First-principles data

r2SCAN, at 300 K with vibrations predicts that cubic perovskite CsF$_{3}$Mg has a volume at 300 K with vibrations by r2SCAN of 15.10 Å³ per atom.

r2SCAN, at 300 K with vibrations predicts that Cu$_{3}$Ta (P4/nmm) has a volume at 300 K with vibrations by r2SCAN of 13.35 Å³ per atom.

r2SCAN, at 300 K with vibrations predicts that O$_{6}$PtSbY (P312) has a volume at 300 K with vibrations by r2SCAN of 12.85 Å³ per atom.

r2SCAN, at 300 K with vibrations gives BaCaLa2O2F6 (Pmma) a volume at 300 K with vibrations by r2SCAN of 16.58 Å³ per atom.

r2SCAN, at 300 K with vibrations gives pyrite-type MnSe2 (Pa-3) a volume at 300 K with vibrations by r2SCAN of 22.18 Å³ per atom. As measured, it has a volume of 22.02 Å³/atom (diffraction).

r2SCAN, at 300 K with vibrations gives CaThNb2O8 (C2) a volume at 300 K with vibrations by r2SCAN of 13.23 Å³ per atom.

r2SCAN+rVV10, at 300 K with vibrations gives BiLiSe$_{2}$ (Fd$\bar{3}$m) a volume at 300 K with vibrations by r2SCAN of 24.55 Å³ per atom.

r2SCAN, at 300 K with vibrations predicts that B$_{3}$NO$_{3}$ (R32) has a volume at 300 K with vibrations by r2SCAN of 9.69 Å³ per atom.